## Ga3As2Sb(100) surface in Imm2, No. 44, 8.2 Å film
HSE06@PBE results
computed VBM–CBM gap: 1.4 eV

## 1T-CrTe2
vdW-DF-C09 results
net magnetic moment μ: 0.8 μB per atom
observed: saturation moment per atom 0.5667 μB